DFT results

compound  space group  case  functional  remark  result  observed
Al3B2P5  I-4m2  on the lattice of Al3B2As5  TASK  -  harmonic mean of the directional hole effective masses 0.387 mₑ  -
rock-salt CdS  -  under an applied pressure of 5 GPa  HSE06  -  computed minimum direct band gap 3.161 eV  CdS (P63mc) at ambient pressure: band gap = 2.42 eV (bulk)
trigonal CuPd$_{2}$In$_{2}$ intermetallic  P$\bar{3}$m1  -  vdW-DF2  -  near-Fermi-level density of states (DOS, window half-width ≈ 0.2 eV) 0.400 states/eV per atom  -
Ti3Cu4  I4/mmm  +1.5% uniaxial strain along [110]  r²SCAN  -  near-Fermi-level density of states (DOS, window half-width ≈ 0.2 eV) 0.394 states/eV per atom; spin polarization around the Fermi energy -7.72 %; max. atomic spin moment m$_{s}$ 0.375 Bohr magnetons  unstrained Ti3Cu4 (I4/mmm): ordered moment = 0.17 μB (single crystal, for Ti, 5 K, single-crystal neutron diffraction)
tetragonal indium bismuth tantalum oxide (InBiTa$_{2}$O$_{8}$)  I$\bar{4}$  -  mBJ  -  computed minimum direct band gap 4.419 eV  -
hexagonal niobium ruthenium germanide (NbRuGe)  P$\bar{6}$m2  -  WC  -  B$_{0}$ 224 GPa  -
rhombohedral rubidium praseodymium sulfide (RbPrS$_{2}$)  R$\bar{3}$m  biaxial ε$_{∥}$ = +0.75%, (0001) plane  PBEsol  -  net magnetization 0.5 μ_B/atom  -
CuAuInAlTe4  I-4  +1.6% biaxial strain in the (110) plane, other dimensions held  HSE06  -  computed minimum direct band gap 0.648 eV; E$_{strained}$ − E$_{unstrained}$ 5.478 meV atom⁻¹; average in-plane stress (σ$_{xx}$ + σ$_{yy}$)/2 (tensile > 0) 1.750 GPa  -
trigonal plutonium oxide (Pu$_{2}$O$_{3}$)  P$\bar{3}$m1  [11$\bar{2}$0] axis strained uniaxially by +2.4%  PBEsol  -  cell volume per atom 14 Å³ per atom  unstrained Pu2O3 (P-3m1): volume = 15.10 Å³/atom (diffraction)
SrRu2SiP  I4mm  -  PET-OMat-S (machine-learned potential)  -  B$_{0}$ 79 GPa  -
hexagonal YRu intermetallic  P6$_{3}$/mmc  -  PBEsol+DMFT  -  largest persistent d-electron local moment in the paramagnet 0.038 Bohr magnetons; maximum short-time (τ = 0) d-shell moment 1.466 Bohr magnetons; quasiparticle mass enhancement factor m*/m$_{b}$ 1.089  -
trigonal CoAuCu$_{4}$Sn$_{6}$ intermetallic  P$\bar{3}$m1  -  HSE06  doubtful: it includes the strain energy of another functional's geometry  ΔE$_{f}$ 0.0 eV/atom  -
hexagonal FeGe  P6/mmm  -  AM05  -  net magnetization 0.7 μ_B/atom  FeGe (cubic B20, P213): saturation moment per atom = 0.5 μB
cubic sodium silver manganese hydride (NaAgMnH$_{6}$)  F$\bar{4}$3m  -  WC  doubtful  CBM effective mass 1.07 mₑ  -
cubic molybdenum gallium fluoride (MoGaF$_{6}$)  Fm$\bar{3}$m  -  r²SCAN  -  max. atomic spin moment m$_{s}$ 2.599 Bohr magnetons  -
tetragonal TiFe$_{2}$In intermetallic  P4/mmm  -  r2SCAN+SOC  doubtful  computed bandgap 0.0 eV  -
monoclinic potassium cobalt oxide (K$_{4}$Co$_{7}$O$_{16}$)  P2$_{1}$  -  PBEsol  doubtful: two programs disagree under PBEsol  net magnetization 0.4 μ_B/atom  -
WSiC2  R3m  +0.8% uniaxial strain along [1-100]  r2SCAN+rVV10  -  near-Fermi-level density of states (DOS, window half-width ≈ 0.2 eV) 0.390 states/eV per atom; mean carrier speed at the Fermi energy 3.495 10⁵ m/s  -
HBr phase III  Cmc21  -  HSE06@PBE  -  computed minimum direct band gap 5.873 eV  -
hexagonal CaSc$_{2}$Zn$_{6}$ intermetallic  P6/mmm  -  r²SCAN  -  near-Fermi-level density of states (DOS, window half-width ≈ 0.2 eV) 0.493 states/eV per atom  -
rhombohedral C$_{4}$F$_{6}$  R$\bar{3}$m  under an applied pressure of 1.5 GPa  HSE06+BSE  -  E$_{b}$^exc of the direct-exciton ground state 4.557 eV; E$_{X}$ (lowest bright state) 6.257 eV; refractive index n at 589 nm with electron-hole interaction 1.517  -
monoclinic PtHf$_{3}$S$_{2}$Se$_{6}$  P2/m  -  r2SCAN+D3(BJ)  -  CBM effective mass 0.52 mₑ  -
tetragonal Pd$_{4}$Ni intermetallic  I4/mmm  -  MS0  -  net magnetization 0.5 μ_B/atom  -
orthorhombic Ta$_{2}$LuLaN$_{4}$O$_{2}$  Fmm2  -  PBEsol  -  cell volume per atom 12 Å³ per atom  -